Formula; Symmetry; Case; Theory; Theoretical band gap [eV]; experiment
InGaSe2; -; sheet, +2% uniaxial strain along a shortest lattice vector, other dimensions held; HSE06@PBE; 2.23; -
HfTiSe2Te2; -; free-standing 2D crystal, uniaxial ΔL/L_0 = -1.2% along the in-plane direction orthogonal to a shortest lattice vector; PBEsol; 0.00; -
barium zirconium lead oxide (Ba2ZrPbO6); P4/mmm, No. 123; at the lattice parameters of Ba2TiPbO6; PBE; 0.71; -
WMo3SeTe7; Pm; +0.8% biaxial strain in the (001) plane; vdW-DF2; 0.00; -
10H-silicon carbide; P3m1, No. 156; -; HSE06@PBE; 2.96; SiC (6H, P63mc): band gap = 3.0 eV (UV-Vis-NIR transmission)
GeS (germanium monosulfide); -; free-standing 2D crystal, both in-plane lattice constants changed by +1%; HSE06@PBE; 2.53; -
Ge3SnO8; C2/m, No. 12; -; PBEsol; 1.21; -
lead hafnium zirconium oxide (Pb2HfZrO6); Fm-3m, No. 225; -; PBEsol; 2.37; -